DFT results

r²SCAN+U run on orthorhombic FeLa₂LiO₆ in #53 finished: volume = 11.5 Å³ per atom
DFT (r2SCAN) run on γ-CMo in #187 finished: shear modulus = 254 GPa, Young's modulus = 618 GPa
DFT (r2SCAN) run on Ca9Re10O40 in I-4, (001) surface finished: adsorption energy of whole H2 in r2SCAN = -0.09 eV
r²SCAN+rVV10 run on trigonal Ga₂La₃Se₇ in #143 finished: bulk modulus = 52 GPa
DFT (r2SCAN) run on monoclinic GeNd₂O₅ in #14 (remark: 4f moments left out) finished: net magnetic moment = 0.00 μB per atom
DFT (r2SCAN) run on NaRh2O4 in Pmmn finished: bulk modulus = 84 GPa
r²SCAN+rVV10 run on trigonal HfN₂Zn in #156 finished: shear modulus = 93 GPa, Young's modulus = 244 GPa
r²SCAN+U+rVV10 run on monoclinic Al₅Cu₅GeO₁₂ in #10 finished: shear modulus = 71 GPa, Young's modulus = 186 GPa
hybrid DFT (HSE06) run on LiW4Si9P15 in P-3m1 finished: calculated band gap = 1.06 eV
DFT (r2SCAN) run on trigonal O₄Se₃ in #152 finished: density = 3.59 g/cm³, energy above competing phases = 83 meV/atom, cohesive energy = 3.23 eV/atom
r²SCAN+rVV10 run on In2TiTe4 in I-4 finished: net magnetic moment = 0.00 μB per atom
r²SCAN+rVV10 run on orthorhombic CuSe₄Tl₂V in #70 finished: calculated least direct gap = 1.15 eV
DFT (r2SCAN) run on tetragonal Ni₄P₄Y in #123 finished: net magnetic moment = 0.00 μB per atom
DFT (r2SCAN) run on orthorhombic Au₃GeLa₄ in #25 finished: bulk modulus = 67 GPa
DFT (r2SCAN) run on orthorhombic BeCdSe₂ in #33, neutral Cd-site vacancy, Cd-rich growth conditions finished: formation energy = 3.79 eV
HSE06 with spin-orbit coupling where it matters, at 300 K run on tetragonal BeMgTe₄Zn₂ in #121 finished: density-of-states mass of the holes in HSE06 = 0.72 mₑ
DFT (r2SCAN) run on ZrPt5Al in Cmmm finished: volume = 15.6 Å³ per atom
r²SCAN, against HSE06's band edges run on Li2Cu2SiTe3Se in Pnma, interstitial H finished: defect's donor level, below the conduction-band bottom = 1.09 eV, defect's acceptor level, above the valence-band top = 0.46 eV, defect's deepest level, from the nearer band edge = 0.46 eV, formation energy of interstitial H⁺ at the valence-band top = 1.29 eV
hybrid DFT (HSE06) run on tetragonal CSi in #136 finished: volume = 10.7 Å³ per atom [measured: CSi (R3m): volume 10.36 Å³/atom (diffraction)]
DFT (r2SCAN) run on orthorhombic Hf₂Sn in #62, (103) slab finished: surface energy = 1.68 J/m²
DFT (r2SCAN) run on monoclinic CuKSe₂TeZr in #12 finished: density = 4.93 g/cm³, cohesive energy = 4.15 eV/atom, states at Fermi level = 0.047 per eV per atom
DFT (r2SCAN) run on monoclinic BiP₉ in #4, (001) slab (remark: perhaps lowered by a distortion) finished: surface energy = 0.05 J/m²
r²SCAN+rVV10 run on cubic Cs₃I₄In in #229 finished: mean electron effective mass = 0.41 electron masses
DFT (r2SCAN) run on CaNi7Pt56 in Fm-3m finished: largest atomic moment = 1.25 μB, magnetisation = 0.24 T, size of the spin polarisation at Fermi level = 21 %, lead of parallel spins over the best other order = 20 meV per magnetic atom
DFT (r2SCAN) run on tetragonal Mo₄Si₃W in #140 finished: formation energy = -0.36 eV per atom
DFT (r2SCAN) run on tetragonal Au₂Rh₂Sc₃ in #139 finished: shear modulus = 37 GPa, Young's modulus = 101 GPa
DFT (r2SCAN) run on monoclinic Al₁₂Au₃Cu₂Si in #12 finished: shear modulus = 55 GPa, Young's modulus = 141 GPa
DFT (r2SCAN) run on CaHg2O2 in C2/m finished: net magnetic moment = 0.00 μB per atom
DFT (r2SCAN) run on hexagonal Al₂O₉Te₃ in #176 finished: mean surface energy of the equilibrium shape = 0.37 J/m², share of the equilibrium shape on its main form of face = 100 %, flatness of the equilibrium shape = 1.37, elongation of the equilibrium shape = 1, sphericity of the equilibrium shape = 0.85, formation energy of a 5 nm particle = -1.813 eV per atom
DD-r²SCANH with spin-orbit coupling run on WSi2P4 in R3m finished: excess of the least direct gap over the band gap by DD-r2SCANH = 0.00 eV
DFT (r2SCAN) run on orthorhombic NbO₆RbTe in #74, (101) slab (remark: perhaps lowered by a distortion) finished: surface energy = 1.11 J/m²
r²SCAN+U run on monoclinic AlCa₈Ni₁₅O₄₀ in #6 finished: calculated band gap = 0.42 eV